DFT results

Calculations on ferroelectric LiNbO3 with PET-MAD-S 1.6 (machine-learned potential) (remark: without LO-TO splitting) yield a highest phonon wavenumber at q = 0 (without LO–TO splitting) of 861 1/cm. When LiNbO3 (R-3) is measured, the highest zone-centre phonon is 738 cm⁻¹ (powder, Raman scattering).

With PET-OMat-S (machine-learned potential), we obtain for CuAl (No. 221) (remark: without LO-TO splitting) a highest phonon wavenumber at q = 0 (without LO–TO splitting) of 247 1/cm.